Simulation summary

Q: What does TASK give for orthorhombic PbSn₂ZnTe₄ (space group Pmm2, no. 25) (at 1.5 GPa) (remark: doubtful)?
A: The refractive index at 589 nm is 3.869.

Q: What does HSE06 give for trigonal YScCu₂O₄ (space group P-3m1, no. 164) (-3.6% biaxial strain in the (0001) plane, other dimensions held)?
A: The calculated smallest direct gap is 3.957 eV.

Task: estimate the r2SCAN result for trigonal ZnGeIn₂O₅ (space group P3m1, no. 156) (remark: doubtful: it includes the strain energy of another functional's geometry).
Answer: formation energy -1.31 eV/atom

Task: estimate the PBEsol result for Li2PbF6 (space group R3).
Answer: electron effective mass 1.05 m_e

Q: What does HSE06+D3 give for triclinic C₇H₁₆F₃NO₃S (space group P-1, no. 2)?
A: The volume is 9.4 Å³/atom.
As measured, C7H16F3NO3S (P-1) has a volume of 10.01 Å³/atom (173 K, diffraction).

Q: What does PBEsol give for monoclinic SnMn₂SeS₂ (space group C2/m, no. 12) (remark: not the ground state)?
A: The calculated band gap is 0.00 eV.

Q: What does r2SCAN give for Fe8GaGe2 (space group Immm)?
A: The volume is 12.8 Å³/atom.

Task: estimate the WC result for Ba3PbO4 (space group Amm2).
Answer: formation energy -2.23 eV/atom